According to HSE06, CoMoN$_{2}$ (P6$_{3}$mc, no. 186) has a mean atomic volume of 10.3 Å³ per atom.
According to OFR2, Ca$_{2}$ZnAuN (P4/mmm, no. 123) has an electronic density of states near the Fermi level (within about 0.2 eV) of 0.515 states/eV per atom.
According to HSE06, ordered Cs$_{0.5}$Rb$_{1.5}$Te (P$\bar{4}$m2, no. 115) has a conduction-band effective mass of 0.32 m0.
At the r²SCAN-L level, Ag$_{3}$AuSe$_{2}$ (R32, no. 155) (+2% strain along [11$\bar{2}$0], no Poisson relaxation) (remark: doubtful: the gap is so narrow that the bands may be crossed or inverted) shows a calculated band gap of 0.11 eV. Experiment gives unstrained Ag3AuSe2 (I4132) a band gap of 0.9 eV (powder, diffuse reflectance).
According to PBEsol, Cs$_{2}$NaIrCl$_{6}$ (Fm$\bar{3}$m, no. 225) has a calculated band gap of 1.45 eV.
At the PET-MAD-S 1.6 (machine-learned potential) level, YAu$_{2}$Al$_{2}$ (I4/mmm, no. 139) shows a Hill shear modulus of 29.35 GPa, an aggregate Young's modulus Y (VRH) of 80.65 GPa, a second-order elastic constant C$_{11}$ of 138.7 GPa, a second-order elastic constant C$_{12}$ of 72.25 GPa, a second-order elastic constant C$_{13}$ of 102.2 GPa and a second-order elastic constant C$_{33}$ of 140.7 GPa.
According to r2SCAN, HfTi3P2 (I4mm) has an electronic density of states near the Fermi level (within about 0.2 eV) of 0.502 states/eV per atom, a Drude plasma energy ħω_p averaged over directions of 3.679 eV, a ħω_p,ab of 4.243 eV, a bare c-axis plasma frequency ω$_{p}$,c of 2.146 eV, a ρ$_{0λ}$ averaged over transport directions of 15.84 10⁻¹⁶ Ω m² and a bulk resistivity × MFP, basal plane of 12.02 10⁻¹⁶ Ω m².
According to LDA, AuIrO2 (P63/mmc) has a bulk modulus B of 223 GPa.
At the PET-OMat-S (machine-learned potential) level, Ag3CeBi2 (No. 164) shows a mean atomic volume of 25.2 Å³ per atom.
According to r2SCAN, Lu2YAlO6 (R-3) (on the lattice of La2YAlO6) has an avg. NN distance r$_{NN}$ of 2.063 angstrom and a mean Lu-site bond distance (CN = 6) of 2.286 angstrom.
At the r²SCAN+D3(BJ)-ATM level, TiNb$_{3}$Cu$_{2}$Al$_{6}$ (R3m, no. 160) shows a mean atomic volume of 14.9 Å³ per atom.
According to HSE06, HgWO4 (I41/a) has a lowest zone-center optical phonon frequency (negative if imaginary) of 67.16 cm^-1.
According to r²SCAN+D3(BJ)-ATM, Zn$_{2}$Sn$_{2}$GeO$_{8}$ (C2, no. 5) has an average electronic part of the relative permittivity of 3.896 and a direction-averaged n(0) of 1.974.
According to PBEsol, BaSrCaFeO$_{5}$ (Imm2, no. 44) has a mean atomic volume of 13.5 Å³ per atom.
At the r²SCAN+D3(BJ) level, ordered Ca$_{3}$Mg$_{0.5}$Cd$_{1.5}$In$_{0.5}$Ga$_{0.5}$ (I4mm, no. 107) shows a calculated band gap of 0.00 eV.
At the DSH level, barium zirconate (I4/mcm, no. 140) ((001)-plane biaxial strain: +1.5%) shows a calculated band gap of 5.84 eV. As measured, unstrained BaZrO3 (cubic perovskite, Pm-3m) has a band gap of 5.33 eV.